Computed values

r2SCAN predicts that Li$_{2}$MnF$_{4}$ [P4$_{3}$22, tetragonal] has a magnetization M of 0.0 Bohr magnetons per atom.
PBE+U predicts that Mg4MnO5 [R-3m] (+1.6% uniaxial strain along [0001], other dimensions held) has a magnetization M of 0.5 Bohr magnetons per atom.
PBE predicts that Cu$_{5}$Co$_{3}$ [P-6m2, hexagonal] (under 12 GPa pressure) has a magnetization M of 0.6 Bohr magnetons per atom.
r2SCAN predicts that Cs6TiVO7 [Pc] has a magnetization M of 0.1 Bohr magnetons per atom.
PBEsol gives TaMnGe$_{4}$ [C2/m, monoclinic] (uniaxial strain ε = -1.2% along [010]) a magnetization M of 0.2 Bohr magnetons per atom.
r2SCAN predicts that Rb$_{2}$CoTe$_{2}$O$_{6}$ [C2/m, monoclinic] has a magnetization M of 0.0 Bohr magnetons per atom.
PBE predicts that NdAlSi [I41md] has a magnetization M of 1.1 Bohr magnetons per atom. As measured, NdAlSi (I41md) has a saturation moment per atom of 0.9667 μB (noncentrosymmetric tetragonal I4_1md, single crystal, in a saturating field, 2 K, magnetometry).
r²SCAN+rVV10 predicts that HgFeAl4Se8 [F-43m] (on the lattice of HgFeAl4S8) has a magnetization M of 0.3 Bohr magnetons per atom.
PBE gives MnCo$_{7}$ [P4/mmm, tetragonal] a magnetization M of 1.4 Bohr magnetons per atom.
BLYP gives Fe$_{3}$P$_{2}$O$_{10}$ [C2/m, monoclinic] (uniaxial strain ε = +1% along [100]) a magnetization M of 0.8 Bohr magnetons per atom.
r2SCAN predicts that Sr$_{3}$CaMn$_{4}$O$_{12}$ [C2, monoclinic] has a magnetization M of 0.6 Bohr magnetons per atom.
rVV10+U gives TiVO$_{4}$ [Imm2, orthorhombic] a magnetization M of 0.2 Bohr magnetons per atom.